Simulation summary

Y2NiTiO6 in P4/mmm was studied in DFT (PBEsol) (remark: not the ground state; doubtful), where its largest local magnetic moment (spin contribution) equals 0.421 Bohr magnetons. LiMn6Ag2F18 in P321 was studied in r2SCAN meta-GGA, where its largest local magnetic moment (spin contribution) equals 4.520 Bohr magnetons. Within PBE+U, AgCuNi2O4 in P63/mmc is found to have a largest local magnetic moment (spin contribution) of 1.550 Bohr magnetons. Within SCAN, NiHfO3 in R-3 (magnetic ordering: ferromagnetic) is found to have a largest local magnetic moment (spin contribution) of 1.696 Bohr magnetons. Within r2SCAN meta-GGA, LiFeF3 in Cmc21 is found to have a largest local magnetic moment (spin contribution) of 3.690 Bohr magnetons. Within DFT (PBEsol), Fe2Pt3Ni3 in P4mm (+1% uniaxial strain along [001]) is found to have a largest local magnetic moment (spin contribution) of 3.058 Bohr magnetons. Li4RuIrO6 in C2 (+0.8% biaxial strain in the (010) plane) was studied in DFT (PBEsol), where its largest local magnetic moment (spin contribution) equals 1.290 Bohr magnetons. Within DFT (PBEsol), ilmenite-type MnGeO3 in R-3 (+2% uniaxial strain along [0001], other dimensions held) is found to have a largest local magnetic moment (spin contribution) of 4.286 Bohr magnetons, a strain energy of 3.008 meV atom⁻¹ and a uniaxial stress σ (positive in tension) of 4.886 GPa. Experiment gives unstrained MnGeO3 (R-3) an ordered moment of 4.6 μB (for Mn, 4.2 K, time-of-flight neutron powder diffraction). Within PBE+U, Na4Co3O6 in Cm is found to have a largest local magnetic moment (spin contribution) of 2.670 Bohr magnetons. CoNi3O4 in Cmmm was studied in r²SCAN+rVV10, where its largest local magnetic moment (spin contribution) equals 2.587 Bohr magnetons. Li3CrNi4O8 in C2/m was studied in r2SCAN meta-GGA, where its largest local magnetic moment (spin contribution) equals 2.410 Bohr magnetons. Within HSE06 hybrid DFT, HfZrCrN3 in P3m1 is found to have a largest local magnetic moment (spin contribution) of 2.277 Bohr magnetons. Within DFT (PBE), NbZr2TiO8 in P-4m2 is found to have a largest local magnetic moment (spin contribution) of 0.394 Bohr magnetons. K6TiMnO7 in Pc was studied in r2SCAN meta-GGA, where its largest local magnetic moment (spin contribution) equals 2.690 Bohr magnetons. Rb4CrPtF12 in R-3m (with the lattice vectors of K4CrPtF12) was studied in HSE06 hybrid DFT, where its largest local magnetic moment (spin contribution) equals 1.727 Bohr magnetons. Within DFT (PBE), H4FeO2Cl2 in C2/m is found to have a largest local magnetic moment (spin contribution) of 3.689 Bohr magnetons.